r2SCAN+D4 run on mitrofanovite Pt₃Te₄ (R3̄m) finished: formation energy per atom = -0.41 eV per atom
r2SCAN run on C14 YMg₂ (P6₃/mmc) finished: formation energy per atom = -0.11 eV per atom; vs experiment: formation enthalpy -36.01 kJ/mol, or -0.1244 eV/atom (calorimetry)
r2SCAN run on ErCd₄ (Imma) finished: formation energy per atom = -0.23 eV per atom
r2SCAN run on CaCu7O12 (Im-3) finished: formation energy per atom = -0.86 eV per atom
r2SCAN+U run on Na₂Mn₃O₇ (P1̄) finished: formation energy per atom = -1.95 eV per atom
r2SCAN run on BiCoO₃ (Pnma) finished: formation energy per atom = -1.21 eV per atom
r2SCAN run on HfIrSn (P6̄2m) finished: formation energy per atom = -0.75 eV per atom
r2SCAN run on HgCd₄O₅ (I4/m) finished: formation energy per atom = -1.05 eV per atom
HSE06 run on Hg₃BeS₄ (I4̄2m) finished: formation energy per atom = -0.45 eV per atom
r2SCAN run on ZnTeO4 (Pbcn) finished: formation energy per atom = -1.24 eV per atom
r2SCAN+rVV10 run on CuZn₂AlTe₄ (I4̄2m) finished: formation energy per atom = -0.47 eV per atom
r2SCAN+U run on KFeCr2O8 (C2/m) finished: formation energy per atom = -1.80 eV per atom